Computed values

compound	space group	case	method	remark	result	measured
zinc-blende silicon carbide	-	+1% biaxial strain in the (111) plane, other dimensions held	GGA-PBEsol	without LO-TO splitting	ω_max(Γ) 780 cm⁻¹	unstrained SiC (3C (zinc blende), F-43m): highest zone-centre phonon 797.5 cm⁻¹ (292 K, FTIR reflectance)
orthorhombic Ga2InSb3	Imm2, #44	-	PET-OMat-S (machine-learned potential)	-	arithmetic mean of the Voigt and Reuss shear moduli 23.33 GPa; E_Hill 58.90 GPa; Poisson's ratio (Hill) 0.262; hardness (Vickers, empirical estimate) 3.523 GPa; vL (polycrystal) 3.679 km/s; S-wave velocity of the polycrystalline material 2.089 km/s	-
monoclinic CuAuRb2Te2	C2/m, #12	-	HSE	-	cell volume per atom 41 Å3/atom	-
trigonal ordered ZrS1.25Te0.75	P3m1, #156	-	optB88-vdW	doubtful: it includes the strain energy of another functional's geometry	enthalpy of formation -1.4 eV per atom	-
Na2SnZrSe2S2	P2/m	-	AM05	-	enthalpy of formation -1.1 eV per atom	-
cubic NbZrBa2O6	Fm-3m, #225	at 4 GPa	r²SCAN	-	lattice constant a 8.242 Å; density ρ 6.581 g/cm³; average nearest-neighbour interatomic distance 2.208 Å; shortest bond length from Zr to its first coordination sphere 2.099 Å; longest center-to-vertex distance in the Zr coordination polyhedron 2.099 Å; ΔV/V -2.173 %	-
orthorhombic PbGe3Si	Imm2, #44	+3% uniaxial strain along [010], other dimensions held	PET-MAD-S 1.6 (machine-learned potential)	without LO-TO splitting	ω_max(Γ) 423 cm⁻¹	-
Ba2SrMgS4	P2/m	-	DD-r²SCANH	-	computed band gap 3.7 eV	-
tetragonal ordered Rb3Au2Br0.5Cl0.5	I4/mmm, #139	-	MACE-MPA-0 (machine-learned potential)	without LO-TO splitting	ω_max(Γ) 96 cm⁻¹	-
Sn3S3Se2Te	P3m1	-	rVV10	without LO-TO splitting	ω_max(Γ) 298 cm⁻¹	-
wurtzite BeSe	P63mc	-	mBEEF	-	cell volume per atom 17 Å3/atom	-
rhombohedral SnMgPb3Te5	R3m, #160	-	r²SCAN	-	K0 44 GPa	-
tetragonal Zn4MoTi	P4/mmm, #123	-	HSE	-	wavenumber of the lowest-lying optical phonon at the Brillouin zone centre (negative if imaginary) 79.25 cm⁻¹	-
tetragonal Mo2LaGe2C	P4/mmm, #123	-	r²SCAN	-	cell volume per atom 17 Å3/atom	-
monoclinic BeMg2O3	Cc, #9	-	GGA-PBEsol	-	computed minimum direct band gap 4.073 eV	-
orthorhombic Nb4Ti	Fmmm, #69	-	HSE	-	N(E) within ~0.4 eV of EF 1.148 states/eV per atom	-
NbPd2	Immm	-3% biaxial strain in the (100) plane	OFR2	-	cell volume per atom 15 Å3/atom	-
PtSb2	Pnnm	-	r²SCAN	-	density ρ 10.19 g/cm³; average nearest-neighbour interatomic distance 2.666 Å; lattice constant a 5.334 Å; cell parameter along the b axis 6.508 Å; unit cell dimension c 4.119 Å; mean bond length between the Pt site and its 6 nearest neighbours 2.686 Å	PtSb2 (geversite, Pa-3): density 10.91 g/cm³ (from X-ray cell)
hexagonal AlAu2Ta	P6_3/mmc, #194	-	WC+SOC	-	N(E) within ~0.2 eV of EF 0.540 states/eV per atom	-
trigonal Sn3Ge8Si	P3m1, #156	+4.5% shear strain between [11-20] and [0001]	r²SCAN	-	strain energy Es 5.598 meV/atom; shear stress component 1.562 GPa	-
monoclinic NbHfAgO5	C2/c, #15	-	GGA-PBEsol	-	mean bond length between the Nb site and its 4 nearest neighbours 1.848 Å	-
Ca4H6BrCl	C2/m	+0.75% biaxial strain in the (010) plane	GGA-PBEsol	-	computed minimum direct band gap 1.609 eV	-
rhombohedral AlVO3	R-3, #148	-	HSE	-	enthalpy of formation -2.9 eV per atom	-
monoclinic ordered CaTiSn0.5Si0.5O5	C2, #5	-	HSE06+BSE	-	binding energy of the lowest zero-momentum exciton 0.761 eV; first bright exciton energy EX 3.662 eV; index of refraction at 589 nm (excitons included) 2.213	-
tetragonal K2TeO4 (dipotassium tellurate)	I-42m, #121	-	DFT-LDA	doubtful	hole effective mass (harmonic mean over directions) 8.451 m_e	-
trigonal Ga2Au2MgBa	P-3m1, #164	-	GGA-PBEsol	-	wavenumber of the lowest-lying optical phonon at the Brillouin zone centre (negative if imaginary) 55.98 cm⁻¹; phonon-limited basal-plane resistivity at room temperature 16.75 μΩ-cm; EPC constant λ 0.561; electronic mean free path at room temperature 6.378 nm	-
AlB2	P6/mmm	-	r²SCAN	-	K0 196 GPa	bulk modulus 170 GPa
trigonal Pb2AuNi	P-3m1, #164	-2.4% biaxial strain in the (10-10) plane	DFT-LDA	-	cell volume per atom 20 Å3/atom	-
tetragonal Au3AgY2Mg2	I4mm, #107	-	r²SCAN	-	cell volume per atom 21 Å3/atom	-
monoclinic ordered ZnSe0.5S0.25Te0.25	Pm, #6	-	GGA-PBEsol	-	enthalpy of formation -0.6 eV per atom	-
tetragonal In5AlCa	P4/mmm, #123	-	r²SCAN	-	N(E) within ~0.2 eV of EF 0.335 states/eV per atom	-
hexagonal VTi2C2Si	P6_3mc, #186	-	GGA-PBEsol	without LO-TO splitting	ω_max(Γ) 696 cm⁻¹	-